Simulation summary

When H|Si3|F at −1% strain with 15×10¹² electrons per cm² is calculated with r²SCAN, the Stark shift of the gap is -55 meV and the capacitance-equivalent thickness is 1.70 nm.
We ran our DFT code (PBEsol) on Si: silicon with 2 Pt and 2 H added, in charge state −2, structure 2c0b57 and found that its energy from the start is -0.49 eV.
We ran Quantum ESPRESSO (PBE) on 2H-C (20 µm thick, doping 2.8e16 cm⁻³) and found that its breakdown voltage is 1060 V, its electrons' drift velocity at breakdown is 1.47 10⁷ cm/s and its holes' ionisation threshold is 6.40 eV.
We ran PBEsol on Au5Ba (space group P6/mmm, no. 191) (compare: elements) and found that its volume in PBEsol is 21.38 Å³ per atom and its formation energy in PBEsol is -0.438 eV per atom. Measurements on Au5Ba (P6/mmm) find a volume of 21.23 Å³/atom (diffraction).
When MoTeO6 (space group R-3, no. 148) is calculated with r²SCAN, the density is 5.50 g/cm³, the energy above competing phases is 56 meV/atom and the cohesive energy is 4.56 eV/atom.
When Heusler InAg2La is calculated with PBE, the net magnetic moment is 0.00 μB per atom.
We ran r2SCAN, against HSE06's band edges on Be on Al's site in AlSbO4 (space group P-421m) and found that its defect's donor level, below the conduction-band bottom is 3.66 eV, its dopant's acceptor level above the valence-band top is 1.25 eV and its defect's deepest level, from the nearer band edge is 1.25 eV.
We ran our DFT code (PBEsol) on GaN: GaN with 2 Ga and 1 Mg added, in charge state +2, structure c59f2f and found that its energy from the start is 1.15 eV.
We ran RPBE on the (11-1) face of AlIr2La2 (space group C2/c, no. 15) and found that its barrier to splitting gaseous N2 in RPBE is 0.43 eV, its barrier to splitting adsorbed N2 in RPBE is 1.13 eV, its transition-state energy for splitting N2 in RPBE is 0.43 eV, its adsorption energy of whole N2 in RPBE is -0.70 eV and its energy of N2's fragments side by side in RPBE is -0.16 eV.
When BiPdLa (space group P4/nmm, no. 129) is calculated with r2SCAN+rVV10, the net magnetic moment is 0.00 μB per atom.
When CdTe:Li (N_Li = 10^18.3 cm⁻³, T_growth = 1000 °C, anion share = 0.98) is calculated with our DFT code (r2SCAN), the log10 of the holes per cm³ is 19.15, the acceptor level is 0.0498 eV, the log10 of the solubility per cm³ is 21.39 and the supersaturation is -0.920 eV.
When Hg3SiO2F6 (space group P-3m1, no. 164) is calculated with HSE06+D3, the theoretical band gap is 3.73 eV.